Computed values

GGA-PBEsol predicts that Li2ZrRh4Bi (R-3m) has an E<sub>f</sub> of -0.46 eV/atom.
GGA-PBE predicts that a neutral missing boron atom in BNi<sub>2</sub> (#140) (24-site supercell) has a DOS near E<sub>F</sub> (about ±0.4 eV) of 0.728 states/eV per atom.
LDA predicts that the (11-20) face of ordered Ga<sub>0.4</sub>Al<sub>0.6</sub>As (#8) (t<sub>film</sub> = 8.0 Å) has a conduction band minimum below the vacuum level of 4.19 eV.
GGA-PBE gives beta-Mn<sub>2</sub>O<sub>7</sub>V<sub>2</sub> a unit-cell edge length a of 6.429 Å, a cell length b of 8.757 Å, a lattice parameter c of 5.057 Å, a density of 3.867 g/cm³, a mean nearest-neighbour distance of 1.805 Å and a lattice angle β of the conventional cell of 102.4 degrees. In experiments on it, a = 6.713, b = 8.725, c = 4.969 Å (beta, monoclinic, diffraction, on the paper's own axes) and the density is 3.8 g/cm³ (thortveitite type, X-ray).
LDA predicts that a nanosheet of HfS<sub>8</sub>Sn<sub>2</sub>Zr (#6) (2L) has an ionization energy of 6.79 eV.
AM05 predicts that AlBaCdSi<sub>2</sub> (#156) has a DOS near E<sub>F</sub> (about ±0.4 eV) of 0.436 states/eV per atom.
GGA-PBE predicts that Zn substituting for Au in AuSb2 (Pa-3) (25% Zn) has a DOS near E<sub>F</sub> (about ±0.4 eV) of 0.402 states/eV per atom.
GGA-PBEsol gives the (110) face of CNV<sub>2</sub> (#123) (t<sub>film</sub> = 8.3 Å) a work function Φ of 4.11 eV.
HSE predicts that the (10-10) face of PbSSe<sub>2</sub>Sn<sub>2</sub> (#164) (t<sub>film</sub> = 3.6 Å) has a computed band-gap energy of 0.70 eV.
r²SCAN predicts that the (010) face of Ge<sub>2</sub>PdRu (#31) (t<sub>film</sub> = 17.4 Å) has a work function Φ of 4.80 eV.
GGA-PBE gives the (11-20) face of AlBN<sub>2</sub> (#156) (t<sub>film</sub> = 5.7 Å) a computed band-gap energy of 2.37 eV.
HSE06@PBE gives the (110) face of rock-salt MgO (t<sub>film</sub> = 6.0 Å) a computed lowest direct bandgap of 3.564 eV. In experiments on bulk MgO (rock-salt, Fm-3m), the band gap is 7.8 eV (approximate).
GGA-PBE predicts that SrCu2O3 (Pmmn) has an average volume per atom of 13.7 Å^3/atom.
GGA-PBE gives AgAuMg<sub>5</sub>Zn<sub>5</sub> (#6) a computed band-gap energy of 0.00 eV.
GGA-PBEsol gives the (001) face of NaCl-type SbY (t<sub>film</sub> = 12.2 Å) a DOS near E<sub>F</sub> (about ±0.2 eV) of 0.133 states/eV per atom.
r²SCAN predicts that Pb substituting for In in wurtzite InN (P63mc) (1 in 18) has a substitution energy of 1.97 eV.
LDA predicts that Bi substituting for Mo in ZrMoS4 (P-6m2) (1 in 4) has a DOS near E<sub>F</sub> (about ±0.4 eV) of 0.394 states/eV per atom.
GGA-PBE gives the (010) face of Al<sub>2</sub>AsGa<sub>2</sub>P<sub>3</sub> (#8) (t<sub>film</sub> = 9.8 Å) a computed lowest direct bandgap of 1.287 eV.
GGA-PBE gives a thin (001)-oriented layer of MoTi (approximately 10 Å thick, {211} in cubic notation, with aluminum replacing the outermost titanium) a DOS near E<sub>F</sub> (about ±0.2 eV) of 0.830 states/eV per atom.
PBE+D3 gives 4H-S<sub>2</sub>Sn a computed band-gap energy of 1.03 eV. Measurements on it find a band gap of 2.22 eV (4-layer polytype, optical absorption).
GGA-PBEsol predicts that the (100) face of ordered TaAs<sub>0.5</sub>P<sub>0.5</sub> (#44) (t<sub>film</sub> = 6.7 Å) has a DOS near E<sub>F</sub> (about ±0.2 eV) of 0.475 states/eV per atom.
GGA-PBE gives the (110) face of ordered Zr<sub>0.5</sub>Ti<sub>0.5</sub>Si<sub>2</sub> (#22) (t<sub>film</sub> = 6.4 Å) a surface energy per unit area of 1.96 J/m2.
GGA-PBEsol predicts that the (0001) surface of CoAlO3 (R-3) (8.6 Å film) has a conduction band minimum below the vacuum level of 5.57 eV.
GGA-PBE gives the (100) face of N<sub>5</sub>Sc<sub>4</sub>Y (#12) (t<sub>film</sub> = 18.8 Å) a mean nearest-neighbour distance of 2.175 Å, a film thickness t from the outermost nuclear positions of 17.30 Å and a minimum nearest-neighbour distance of 2.016 Å.
GGA-PBEsol predicts that the (111) surface of L12 Pd3Fe (Pm-3m) (4.4 Å film) has a mean nearest-neighbour distance of 2.559 Å, a film thickness t from the outermost nuclear positions of 2.240 Å and a minimum nearest-neighbour distance of 2.559 Å.
GGA-PBEsol predicts that the (010) face of IrSi<sub>2</sub>Ti (#11) (t<sub>film</sub> = 4.0 Å) has a DOS near E<sub>F</sub> (about ±0.2 eV) of 0.561 states/eV per atom.
EAM (force field) gives face-centered cubic Au an average volume per atom of 17.0 Å^3/atom. Experiment gives Au (Fm-3m) a volume of 16.88 Å³/atom (293 K, diffraction).
HSE06@PBE predicts that Sn2S3Se (Pm) has a computed band-gap energy of 1.64 eV.
GGA-PBE predicts that the (110) face of 3C-CSi (#216) (6.2 Å layer with hydrogen surface passivation) has a conduction band minimum below the vacuum level of 2.72 eV.
GGA-PBEsol predicts that the (001) face of CCrN<sub>2</sub>Nb<sub>2</sub> (#71) (t<sub>film</sub> = 4.6 Å) has a mean nearest-neighbour distance of 2.098 Å, a film thickness t from the outermost nuclear positions of 2.953 Å and a minimum nearest-neighbour distance of 2.068 Å.
PBE+D3(BJ) predicts that a nanosheet of HfPtSSe<sub>3</sub> (#8) (1L nanosheet) (remark: doubtful) has a conduction band minimum below the vacuum level of 4.79 eV.
GGA-PBE predicts that the (001) face of Ni<sub>3</sub>Sb<sub>2</sub>Sn<sub>2</sub> (#12) (t<sub>film</sub> = 15.1 Å) has a work function Φ of 4.13 eV.